| Crystal | Space group | Case | Method | Cell volume per atom [A^3/atom] | observed |
|---|---|---|---|---|---|
| Mg₃TiRh₄ | P4/mmm | +1.2% [001] uniaxial strain | r²SCAN-L | 14.8 | - |
| YAlO3 | Pnma | - | PBEsol | 10.1 | YAlO3 (P63/mmc): volume 12.34 Å³/atom (diffraction) |
| wurtzite indium(III) antimonide | - | - | r²SCAN | 35.2 | InSb (F-43m): volume 33.85 Å³/atom (diffraction) |
| Sc2Ir11AuIn2 | I4/mmm | - | PBEsol | 15.2 | - |